DFT results

According to RPA@r2SCAN, rhombohedral Hf₃MoC₂N₂ in R-3m, rhombohedral has an enthalpy of formation of -1.17 eV atom⁻¹. At the DFT-HSE06 level, PbSnMgTe3 in C2/c (C2 order with 71% unlike pairs) (remark: doubtful: a label or description may not fit the structure that was computed) shows an enthalpy of formation of -0.55 eV atom⁻¹. According to DFT-PBEsol, monoclinic K₆H₄ClF in C2/m, monoclinic has an enthalpy of formation of -0.91 eV atom⁻¹. At the r2SCAN+rVV10 level, orthorhombic FeSnPb in Ima2, orthorhombic (spins ferromagnetic) (remark: doubtful: it includes the strain energy of another functional's geometry) shows an enthalpy of formation of 0.21 eV atom⁻¹. At the DFT-HSE06 level, orthorhombic Ti₃VSiC₂ in Cmcm, orthorhombic shows an enthalpy of formation of -0.90 eV atom⁻¹. At the MS-B86bl level, rhombohedral Au₂Ag₃ in R-3m, rhombohedral (remark: doubtful: it includes the strain energy of another functional's geometry) shows an enthalpy of formation of -0.04 eV atom⁻¹. At the DFT-PBEsol level, orthorhombic MgTiHgGa in Pmmm, orthorhombic shows an enthalpy of formation of -0.27 eV atom⁻¹. At the DFT-PBEsol level, monoclinic W₂Nb₂C₃ in C2/m, monoclinic shows an enthalpy of formation of -0.37 eV atom⁻¹. At the DFT-PBEsol level, trigonal PbGe₃C₂ in P3m1, trigonal shows an enthalpy of formation of 0.81 eV atom⁻¹. At the DFT-PBEsol level, Ba2CN2Cl2 in C2/m shows an enthalpy of formation of -1.66 eV atom⁻¹. According to DFT-r2SCAN, hexagonal ScP (scandium phosphide) in P6₃/mmc, hexagonal has an enthalpy of formation of -1.58 eV atom⁻¹. In experiments on ScP (Fm-3m), the formation enthalpy is -343 kJ/mol (298 K, Knudsen effusion at 1767-2209 K). According to DFT-PBEsol, MgV5O12 in C2 has an enthalpy of formation of -2.43 eV atom⁻¹. According to DFT-r2SCAN, orthorhombic ordered Ba₀.₇₅Ca₀.₂₅O in Cmmm, orthorhombic has an enthalpy of formation of -2.78 eV atom⁻¹. At the DFT-HSE06 level, beta-SrSi2 in I41/amd (remark: doubtful: it includes the strain energy of another functional's geometry) shows an enthalpy of formation of -0.34 eV atom⁻¹. Measurements on SrSi2 (I41/amd) find a formation enthalpy of -120.9 kJ/mol (298 K, Knudsen effusion mass spectrometry and weight loss). At the DFT-PBEsol level, trigonal Ti₃Ir₂Cu in P-3m1, trigonal shows an enthalpy of formation of -0.63 eV atom⁻¹. According to MS2, tetragonal Hf₆Ga₂Si in P4/mmm, tetragonal (remark: doubtful: it includes the strain energy of another functional's geometry) has an enthalpy of formation of 0.07 eV atom⁻¹.